First-principles data

ordered Mg0.5Zn0.5O [R-3m, No. 166] / DFT-HSE06 / calculated E_g (direct): 4.86 eV [experimental value: Mg0.5Zn0.5O (alloy, P63mc): band gap 4.5 eV (film)]